| Crystal | Space group | System | Theory | Remark | Result | experimental value |
|---|---|---|---|---|---|---|
| HInO2 | Pmn21, #31 | - | PBEsol0 | - | theoretical widest band gap in the vicinity of the Fermi level 3.911 eV; theoretical HOMO-LUMO gap 3.911 eV | optical gap 3.7 eV (at an unstated temperature, by diffuse reflectance, on a powder) |
| ZrMo2N3(10-10) slab | P6322, #182 | thickness t = 13.0 Å | LDA | - | D(E) averaged from about 0.2 eV below to about 0.2 eV above E_F 0.385 states/eV per atom | - |
| SnSi3(11-20) slab | P3m1, #156 | 8.1 Å thick hydrogen-passivated film | HSE06 | - | conduction band minimum below the vacuum level 2.99 eV | - |
| ScInO3 | R-3, #148 | - | LDA | - | hole effective mass (harmonic mean over directions) 1.812 m0 | - |
| CaCl2-type SiO2 | Pnnm | under +0.8% of biaxial strain in the (100) plane | HSE06@PBE | - | theoretical widest band gap in the vicinity of the Fermi level 7.330 eV; theoretical HOMO-LUMO gap 7.330 eV | unstrained SiO2 (phase not stated): band gap 9.0 eV (indirect) |
| InAl3C3 | P-6m2 | N substituting for C (4-fold site), 1 in 12 | SCAN | doubtful: it includes the strain energy of another functional's geometry | substitution energy E_sub -2.95 eV | - |
| MgGeCSe | Pmm2 | - | rSCAN | doubtful | hole effective mass (harmonic mean over directions) 0.591 m0 | - |
| ZnAs | Pbca | (010) surface, 7.3 Å film | HSE06@PBE | - | theoretical E_gap 1.66 eV | bulk ZnAs (Pbca): band gap 0.9 eV (diffuse reflectance) |
| RuIrNiSi6 | Imm2, #44 | - | PBE | - | D(E) averaged from about 0.2 eV below to about 0.2 eV above E_F 0.352 states/eV per atom | - |
| InGaAl4N6 | R3, #146 | - | PBE | - | theoretical E_gap 2.47 eV | - |
| Cu4TiP2As2 | P4/mmm | neutral Cu vacancy, 36-atom cell, from the pure elements | PET-MAD-S 1.6 (machine-learned potential) | - | formation energy E_f 0.47 eV | - |
| NiAs-type SnCu | P63/mmc, #194 | neutral tin on the copper site, 32-atom cell, Cu-rich growth conditions | PBE+D3(BJ) | doubtful: it includes the strain energy of another functional's geometry | formation energy E_f 1.50 eV | - |
| WMo2N3 | P-6m2, #187 | - | PBEsol | - | theoretical E_gap 0.00 eV | - |
| W3GeSi5(010) slab | Fmm2, #42 | thickness t = 6.8 Å | r2SCAN+SOC | - | electron work function 4.33 eV | - |
| Pd6ZnPb | P4/mmm | Ag substituting for Pb, 1 in 4 | PBEsol | - | D(E) averaged from about 0.4 eV below to about 0.4 eV above E_F 0.848 states/eV per atom | - |
| MgZnO2 | Cmmm, #65 | neutral interstitial magnesium, 32-atom host supercell | HSE06 | - | theoretical widest band gap in the vicinity of the Fermi level 2.050 eV; theoretical HOMO-LUMO gap 2.050 eV | Mg0.5Zn0.5O (alloy): band gap 4.5 eV (film) |
| molybdenum sulfide selenide | - | two-dimensional structure | PBE | doubtful: it includes the strain energy of another functional's geometry | E_mix (reference: MoS2 and MoSe2 sheets of the same type) -2.098 meV per atom | - |
| SnGeSi4O12 | C222, #21 | - | r²SCAN | - | electron effective mass m* 0.80 m0 | - |
| Fe3Co(010) slab | Cmmm, #65 | thickness t = 8.1 Å | PBE | - | average distance from each atom to its closest neighbor 2.425 Å; film thickness (nucleus to nucleus) 6.077 Å; minimum interatomic distance 2.370 Å | - |
| In4P3N | P-43m, #215 | - | PBE | - | highest phonon frequency at q = 0 for the cell used in the calculation 406.3 cm⁻¹; E_mix (ref. InP and InN, both F-43m) 94.59 meV per atom | - |
| Mg2Ti3O8(100) slab | C2/m, #12 | thickness t = 14.6 Å | PBE | - | conduction band minimum below the vacuum level 3.19 eV | - |
| barite-type KO4Cl(001) slab | - | thickness t = 7.4 Å | PBE | - | IP 7.45 eV | - |
| TaMoC2(100) slab | Imm2, #44 | thickness t = 4.4 Å | PET-OMAD-S (machine-learned potential) | - | surface energy γ 3.20 J m-2 | - |
| ScAuGe(110) slab | F-43m, #216 | thickness t = 6.7 Å | optB88-vdW | - | theoretical E_gap 0.00 eV | - |
| ZrVSi | P4/nmm, #129 | - | LDA | - | theoretical E_gap 0.00 eV | - |
| ScAl5N6 | R32, #155 | - | PBE | - | a 5.875 Å; c-axis lattice parameter 12.74 Å | - |
| TiNi3Al2(11-20) slab | P-3m1, #164 | thickness t = 6.1 Å | PBEsol | - | theoretical E_gap 0.00 eV | - |
| GdFeO3-type barium zirconium sulfide(100) slab | - | thickness t = 10.6 Å | HSE06@PBE | - | IP 6.35 eV | - |
| HfCoNiSi2(100) slab | I-4m2, #119 | thickness t = 5.5 Å | RPBE | - | electron work function 4.24 eV | - |
| alpha-PtO2 | P-3m1 | sheet, 2 layers | r²SCAN | - | IP 7.28 eV | - |
| calcium iodide(001) slab | Pnnm, #58 | thickness t = 13.7 Å | r²SCAN | - | average distance from each atom to its closest neighbor 3.063 Å; film thickness (nucleus to nucleus) 11.91 Å; minimum interatomic distance 3.011 Å | - |
| fluorite-type Al2Cu | - | tin at the aluminum position, on 1 of 16 sublattice sites | r²SCAN | - | a 5.769 Å; average bond length at the dopant site (4 nearest neighbors) 2.557 Å; relative change in mean atomic volume 1.952 % | - |